In experiments on YS (Fm-3m), the volume is 20.65 Å³/atom (diffraction). DFT-r2SCAN predicts that rock salt YS has a cell volume per atom of 21.1 Å³/atom.
In the lab, V3Sn (Pm-3n) shows a volume of 15.39 Å³/atom (diffraction). DFT-PBE predicts that A15 V3Sn (Pm-3n) has a cell volume per atom of 15.3 Å³/atom.
As measured, unstrained ScS (Fm-3m) has a volume of 17.23 Å³/atom (diffraction). PET-MAD-S 1.6 (machine-learned potential) predicts that B1 ScS (+1.5% uniaxial strain along [110]) has a cell volume per atom of 17.8 Å³/atom.
DFT-PBE predicts that TaVN$_{2}$ (P-6m2) has a cell volume per atom of 9.8 Å³/atom.